Within optB86b-vdW, wittichenite Cu3BiS3 is found to have a cell volume per atom of 18.6 A^3/atom. Experiment gives it a volume of 19.26 Å³/atom (diffraction). Within optB86b-vdW, ferroelectric Sn2P2S6 is found to have a cell volume per atom of 22.8 A^3/atom. When it is measured, the volume is 22.86 Å³/atom (diffraction). Within r2SCAN-L, CsCl-type CsBr (space group Pm-3m) is found to have a cell volume per atom of 39.8 A^3/atom. Within MS2, rocksalt SrSe (space group Fm-3m) is found to have a cell volume per atom of 30.6 A^3/atom. Measurements on it find a volume of 30.23 Å³/atom (diffraction). Within r2SCANh, CaCu5-type LaNi5 (space group P6/mmm) is found to have a cell volume per atom of 14.0 A^3/atom. Measurements on it find a volume of 14.42 Å³/atom (diffraction). Within r2SCAN+D3, PbTaSe2 (space group P-6m2) is found to have a cell volume per atom of 24.0 A^3/atom. As measured, it has a volume of 23.96 Å³/atom (diffraction). tetragonal TlS (space group I4/mcm) was studied in SCAN, where its cell volume per atom equals 26.4 A^3/atom. Experimentally, it has a volume of 25.76 Å³/atom (diffraction). C15 Al2Y was studied in r²SCAN, where its cell volume per atom equals 20.2 A^3/atom. V3LiO8 (space group P21/m) was studied in rVV10, where its cell volume per atom equals 11.4 A^3/atom. In experiments on it, the volume is 11.48 Å³/atom (diffraction). scheelite WCaO4 was studied in GGA-PBE, where its cell volume per atom equals 13.5 A^3/atom. Experimentally, it has a volume of 13.03 Å³/atom (diffraction). HgCl (space group I4/mmm) was studied in rev-vdW-DF2, where its cell volume per atom equals 27.9 A^3/atom. Measurements on it find a volume of 27.35 Å³/atom (diffraction). Within r²SCAN, AlBr3 (space group P21/c) is found to have a cell volume per atom of 35.4 A^3/atom. In experiments on AlBr3 (P21/c), the volume is 33.86 Å³/atom (diffraction). GaPd (space group P213) was studied in PET-OMat (a learned potential that was trained on PBE), at its own relaxed structure and not DFT's, where its cell volume per atom equals 15.3 A^3/atom. As measured, it has a volume of 14.68 Å³/atom (295 K, diffraction). TbMnO3 (space group Pnma) was studied in BEEF-vdW, where its cell volume per atom equals 11.8 A^3/atom. In the lab, it shows a volume of 11.49 Å³/atom (diffraction). Within PBE0, In2Li2SiSe6 (space group Cc) is found to have a cell volume per atom of 25.9 A^3/atom. In experiments on it, the volume is 25.07 Å³/atom (296 K, diffraction). Rb2CO3 (space group P21/c) was studied in GGA-PBE, where its cell volume per atom equals 19.4 A^3/atom. Experiment gives Rb2CO3 (P21/c) a volume of 17.98 Å³/atom (diffraction). Within r²SCAN, antifluorite Rb2O is found to have a cell volume per atom of 25.6 A^3/atom. In experiments on it, the volume is 25.52 Å³/atom (diffraction). Sb5O7I (space group P21/c) was studied in HSE06, where its cell volume per atom equals 20.8 A^3/atom. In experiments on it, the volume is 19.20 Å³/atom (diffraction). Within LDA, CsCl-type ZnTm is found to have a cell volume per atom of 19.8 A^3/atom. In experiments on it, the volume is 21.70 Å³/atom (diffraction). Be (space group P63/mmc) was studied in BLYP, where its cell volume per atom equals 7.9 A^3/atom. Experiment gives it a volume of 8.11 Å³/atom (diffraction). Within vdW-DF-cx, CdGeP2 chalcopyrite is found to have a cell volume per atom of 22.3 A^3/atom. As measured, it has a volume of 22.15 Å³/atom (diffraction). Within r²SCAN, Nb2CAs MAX phase (space group P63/mmc) is found to have a cell volume per atom of 14.4 A^3/atom. CdK3B5O10 (space group P21/c) was studied in rev-vdW-DF2, where its cell volume per atom equals 13.7 A^3/atom. As measured, it has a volume of 13.75 Å³/atom (296 K, diffraction). Within MACE-MPA-0 (a learned potential that was trained on PBE), at its own relaxed structure and not DFT's, m-HfO2 is found to have a cell volume per atom of 11.8 A^3/atom. When it is measured, the volume is 11.53 Å³/atom (diffraction).